First-principles data

compound & space group & method & average volume per atom [Å³ per atom] & observed \\
\hline
CaZn(CO$_3$)$_2$ & I$\bar{4}$2d & r2SCAN & 11.4 & - \\
Ba$_2$FeF$_6$ & I4/mmm & r2SCAN+U & 15.3 & - \\
NiMnN & P4/mmm & r2SCAN & 10.1 & - \\
LaCo$_2$As$_2$ & I4/mmm & r2SCAN & 17.3 & volume 17.21 Å³/atom (298 K, diffraction) \\
BaMn2O3 & Immm & r2SCAN & 14.0 & volume 14.23 Å³/atom (diffraction) \\
Mn$_4$Ni$_5$Be & P4/mmm & r2SCAN & 11.2 & - \\
Mn6NiZnSn & Cm & r2SCAN & 14.6 & - \\
VMn & Pm-3m & r2SCAN & 13.2 & volume 12.19 Å³/atom (diffraction) \\